Simulation summary

1. orthorhombic MoWO$_{6}$ (No. 31), 2D sheet, number of layers: 1: rev-vdW-DF2 (remark: doubtful) ionization potential 9.0 eV
2. orthorhombic VNbO$_{5}$ (100) (No. 31), film thickness 7.4 Å: GGA-PBE ionization potential 7.0 eV
3. cubic HfSiO$_{4}$ (110) (No. 216), film thickness 8.7 Å: HSE06@PBE ionization potential 7.1 eV
4. In2AlAs2Sb (Imm2), (100) surface, 4.4 Å film: PBE+D3 ionization potential 5.1 eV
5. hexagonal Ga$_{2}$SeS (No. 186), 2D sheet, number of layers: 1: PBE+D3 (remark: doubtful) ionization potential 5.6 eV
6. BN, 2D sheet: revPBE ionization potential 5.9 eV
7. rhombohedral CrNaSe$_{2}$ (11$\bar{2}$0) (No. 166), film thickness 7.4 Å: PBEsol+U ionization potential 4.5 eV
8. wurtzite InAs (P63mc), (11-20) surface, 4.3 Å film: LDA ionization potential 5.5 eV [experiment: InAs (F-43m): ionisation energy 5.31 eV (photothreshold)]
9. CsCl, thin film exposing the (110) face, ≈8-Å-thick layer: LDA ionization potential 5.6 eV
10. rhombohedral SnGeSSe (11$\bar{2}$0) (No. 160), film thickness 4.0 Å: LDA ionization potential 5.0 eV
11. Ruddlesden-Popper Ba2PbO4 (I4/mmm), (001) surface, 19.9 Å film: PBE+D3(BJ) ionization potential 4.0 eV
12. SC16 GaAs (110) (No. 205), film thickness 9.7 Å: r²SCAN ionization potential 4.9 eV [experiment: GaAs (F-43m): ionisation energy 5.56 eV ((110) face)]